Computed values

* K2ScSbTe3S in Pm, +2.4% uniaxial strain along [001]: r²SCAN lowest optical phonon at the zone centre (negative if imaginary) 50.33 cm⁻¹, mean electronic relative permittivity 8.237, long-wavelength refractive index (mean over directions) 2.870
* La2PtCu in Amm2, -1.2% biaxial strain in the (100) plane: HSE theoretical band gap 0.0 eV
* Na2LiInCl6 in R3: GGA-PBEsol elastic constant C44 5.37 GPa, highest zone-centre vibration of the computed cell 283.8 cm⁻¹, Poisson's ratio (Hill average) 0.270, longitudinal speed of sound in a polycrystal 3.212 km/s, transverse speed of sound in a polycrystal 1.803 km/s, elastic Debye temperature 203.8 K
* HfTiGe2O8 in Cmm2, on the lattice of HfSnGe2O8: HSE theoretical band gap 3.4 eV
* Nb2CN in Pmma, no. 51: GGA-PBEsol phonon-limited resistivity at 300 K 22 μΩ cm
* Sr3AsBr3 in Pm-3m, no. 221: r²SCAN lattice constant a 6.257 Å, density 3.915 g/cm³, mean distance to the nearest neighbour 3.128 Å
* YHCl2 in P63/mmc: r2SCAN+D3(BJ) elastic constant C13 6.91 GPa, elastic constant C33 27.78 GPa, elastic constant C44 6.88 GPa, Poisson's ratio (Hill average) 0.237
* Mg2CdP2 (magnesium cadmium phosphide) in P3m1, no. 156: GGA-PBEsol elastic Debye temperature 337.5 K
* SrLiNaSiO4 in I-4, no. 82, under biaxial strain of -3% in the (001) plane, other dimensions fixed: r2SCAN+D4 energy relative to the unstrained cell 17.48 meV/atom, mean in-plane stress, positive in tension -8.573 GPa
* GaP in P-6m2: GGA-PBEsol volume 17 Å³/atom; vs experiment: GaP (F-43m): volume 20.24 Å³/atom (diffraction)
* B2 RhGa in Pm-3m: PET-OMat-S (machine-learned potential) energy of formation -0.7 eV/atom; vs experiment: formation enthalpy -146 kJ/mol (give or take 0.024, by direct synthesis calorimetry)
* Si3P4 in P63/m, no. 176: r2SCAN+SOC theoretical band gap 0.2 eV